DFT results

Calculations on Hg3 N7 Nb3 Ta12(0001) (space group P3̄1m, no. 162) with DFT (r2SCAN) (remark: on (0001), next to Hg) yield a r2SCAN activation energy for H₂ dissociation from the gas phase of 1.23 eV, an energy of the H₂ dissociation transition state with the r2SCAN functional of 1.23 eV and a r2SCAN energy of H₂ fragments coadsorbed on neighboring sites of 0.71 eV. Calculations on La2AlIrO6 (space group P21/c) with DFT (PBEsol) yield a V/N of 11.6 Å³ per atom. With DFT (r2SCAN), we obtain for B1 O1 Ti3(010) (space group Cmcm, no. 63) a surface energy γ of 1.61 J m-2. Calculations on the (11-3) surface of CaRh3As2 (space group C2/m) with DFT (r2SCAN) yield a surface energy γ of 1.22 J m-2. Calculations on lithium metagallate (space group Pmc2₁, no. 26) with hybrid DFT (HSE06) yield a theoretical smallest direct gap of 4.99 eV and a theoretical SOC-corrected band gap of 4.98 eV. In experiments on LiGaO2 (Pna21), the band gap is 5.2 eV and the band gap is 5.6 eV (powder, optical band gap). Calculations on Ga1 Hf1 Pd2(202̄3) (space group P6₃/mmc, no. 194) with DFT (PBEsol) yield an electron work function of 4.26 eV. Calculations on Cu1 O3 P1 (space group I4̄, no. 82) with hybrid DFT (HSE06) yield a ΔEf of -1.71 eV per atom. Calculations on AlB2-type TiB2 (space group P6/mmm) with DFT (r2SCAN) yield a modulus of rigidity (G) of 266 GPa and an E-modulus of 596 GPa. In the lab, it shows a shear modulus of 241 GPa (ceramic, ultrasonic velocity) and a Young's modulus of 570 GPa (ceramic, commercial tile, manufacturer's static value). Calculations on the point defect Rb_{Sr} in As1 I3 Sr3 (space group I4₁32, no. 214) with the study of a defect (r2SCAN, against HSE06's band edges, with one trapped carrier's self-interaction removed) yield a defect formation enthalpy at mid-gap EF under the growth conditions most favourable to the defect of 1.10 eV. Calculations on CuMg2InS4 (space group I-42m) with DFT (r2SCAN) yield a theoretical band gap of 1.53 eV. With DFT (r2SCAN), we obtain for RhAsSe (space group P213) a ΔEf of -0.67 eV per atom. With HSE06, with the vacuum from r2SCAN, we obtain for Ba2 Cl2 O2 Zn1(100) (space group Cmce, no. 64) an ionisation energy (IE) of the most stable crystal face calculated with HSE06 of 6.25 eV and an EA (HSE06) of 1.75 eV. Calculations on Ba1 Pt1 Sr1(0001) (space group R3̄m, no. 166) with r2SCAN+rVV10 yield an electron work function of 2.63 eV. Calculations on the point defect Ca_{La} in La3 S6 Se1 Ta1 (space group P6₃, no. 173) with the study of a defect (r2SCAN, against HSE06's band edges, with one trapped carrier's self-interaction removed) yield a defect formation enthalpy at mid-gap EF under the growth conditions most favourable to the defect of 0.82 eV. Calculations on Ca2 Pb3 Sr3(112̄2) (space group P6₃/mcm, no. 193) with DFT (r2SCAN) yield an electron work function of 2.96 eV. Calculations on the (20-21) surface of GdCr7N16 (space group P-6m2) with DFT (r2SCAN) yield a surface energy γ of 0.86 J m-2.